ScPdAs (space group F-43m), on the lattice of ScPdSb
functional: mBJ
calculated minimum direct band gap: 0.450 eV

CaAlGeH (space group #156)
functional: HSE
calculated minimum direct band gap: 1.820 eV
hole eff. mass (directional harmonic avg.): 0.393 m0

Mg2OS (space group #59), under biaxial strain of +1.6% in the (001) plane
functional: HSE
calculated minimum direct band gap: 4.306 eV

Ca2SrHf2O7 (space group I4/mmm)
functional: r²SCAN
calculated minimum direct band gap: 4.394 eV

AlGaTe3 (space group #9), under biaxial strain of +2% in the (100) plane
functional: mTASK
calculated minimum direct band gap: 1.538 eV

In2BP3 (space group #119), under biaxial strain of -1.5% in the (001) plane
functional: HSE
calculated minimum direct band gap: 1.140 eV

Pb3ZnSTe3 (space group #160)
functional: HSE
remark: doubtful: the cell may not be fully relaxed
calculated minimum direct band gap: 0.925 eV

BiSI (space group #11)
functional: r2SCAN+D3(BJ)
calculated minimum direct band gap: 2.081 eV
experiment: BiSI (Pnma): smallest direct gap 1.63 eV (room-temperature photoluminescence peak)